Calculated properties

1. fluorite-type LuH2 in Fm-3m, +1.5% biaxial strain in the (110) plane: vdW-DF-cx (remark: without LO-TO splitting) highest phonon wavenumber at q = 0 (without LO–TO splitting) 1214 1/cm [measured: unstrained LuH2 (Fm-3m): highest zone-centre phonon 1200 cm⁻¹ (powder, Raman spectroscopy)]
2. TiSiO4 in No. 82: rigid-ion Morse (force field) (remark: without LO-TO splitting) highest phonon wavenumber at q = 0 (without LO–TO splitting) 1057 1/cm